DFT results

KMgSb (P4/nmm) / r2SCAN / V/N 31.9 A^3/atom [experiment: volume 31.65 Å³/atom (diffraction)]